{"formula": "Ta2Co", "sg": "I4/mcm", "experimental value": "band gap = 0 eV (C16, a metal, no gap)", "xc": "mTASK", "calculated band gap E_g [eV]": 0.0}
{"formula": "Ag2HgGeSe4", "sg": "Pmn21", "xc": "LAK", "calculated band gap E_g [eV]": 0.3}
{"formula": "Zr4Te5S", "sg": "C2/m", "case": "+1.5% biaxial strain in the (010) plane", "xc": "DFT-PBEsol", "cell volume per atom [Å³ per atom]": 26}
{"formula": "Ta2TiSiC4", "sg": "P3m1", "case": "P3m1 order with 40% unlike pairs", "xc": "DFT-r2SCAN", "electronic density of states near the Fermi level (within about 0.4 eV) [states/eV per atom]": 0.374}
{"formula": "CO2", "sg": "R-3c", "case": "at 1 GPa", "experimental value": "CO2 (Pa-3) at ambient pressure: volume = 14.82 Å³/atom (150 K, diffraction)", "xc": "PET-MAD-S 1.6+D3(BJ) (machine-learned potential)", "cell volume per atom [Å³ per atom]": 13}
{"formula": "VCr5RhNi", "sg": "Pmm2", "xc": "PET-OMat-S (machine-learned potential)", "shear modulus (VRH average) [GPa]": 87.43, "Young's modulus E in the Hill approximation [GPa]": 230.5, "Voigt-Reuss-Hill Poisson ratio ν_VRH": 0.318, "aggregate compressional wave velocity V_P [km/s]": 6.357, "transverse acoustic velocity v_T in polycrystalline form [km/s]": 3.283, "Θ_D (elastic) [K]": 476.8}
{"formula": "MgScPdNi", "sg": "F-43m", "xc": "DFT-PBEsol", "lowest q = 0 optical phonon frequency ν_opt (minus sign if imaginary) [cm-1]": 116.0}
{"formula": "TaFe2", "sg": "Fd-3m", "xc": "rMS-RPBEl", "electronic density of states near the Fermi level (within about 0.2 eV) [states/eV per atom]": 0.856, "spin polarization near E_F [%]": -35.38, "maximum local spin moment [μ_B]": 1.648}
{"formula": "SiSe2", "sg": "P-3m1", "xc": "r²SCAN+rVV10", "hole effective mass (harmonic mean over directions) [mₑ]": 0.367}
{"formula": "Ag8In3Bi", "sg": "R3m", "xc": "DFT (LDA)", "remark": "doubtful: the k-mesh, or the interpolation on it, may be too coarse", "electronic density of states near the Fermi level (within about 0.4 eV) [states/eV per atom]": 0.301}
{"formula": "WO2", "sg": "R3m", "xc": "vdW-DF-cx", "elastic stiffness coefficient c33 [GPa]": 52.24, "elastic stiffness coefficient c44 [GPa]": 15.69, "Voigt-Reuss-Hill Poisson ratio ν_VRH": 0.249}
{"formula": "Sc3Rh2Pt", "sg": "P4/mmm", "xc": "WC", "calculated band gap E_g [eV]": 0.0}
{"formula": "Li4HF3", "sg": "Pm-3m", "case": "-1.5% uniaxial strain along [111]", "xc": "DFT (LDA)", "hole effective mass (harmonic mean over directions) [mₑ]": 1.805, "energy difference ΔE with respect to the unstrained lattice [meV atom⁻¹]": 1.182, "uniaxial stress (+ tensile, − compressive) [GPa]": -2.092}
{"formula": "MnPd2Al", "sg": "I4/mmm", "case": "on the lattice of MnPd2Ga", "experimental value": "unstrained MnPd2Al (cubic, Pm-3m): ordered moment = 4.4 μB (for Mn, 4.2 K)", "xc": "DFT-PBEsol", "electronic density of states near the Fermi level (within about 0.2 eV) [states/eV per atom]": 0.306, "mean carrier speed at the Fermi energy [10⁵ m/s]": 5.631, "spin polarization near E_F [%]": -6.51, "maximum local spin moment [μ_B]": 3.634, "spin-orbit-induced magnetic anisotropy energy (positive for an easy axis) [meV atom⁻¹]": -0.054, "E_MCA/V (easy axis positive) [MJ/m³]": -0.615}
{"formula": "NdNi4Cu", "sg": "Cmmm", "xc": "DFT-PBEsol", "remark": "doubtful: the run may have ended in a false, metastable or unconverged electronic or spin state", "net magnetization [μB per atom]": 0.4}
{"formula": "ZrNb6Au", "sg": "Amm2", "xc": "PET-MAD-S 1.6 (machine-learned potential)", "bulk modulus B_0 [GPa]": 132}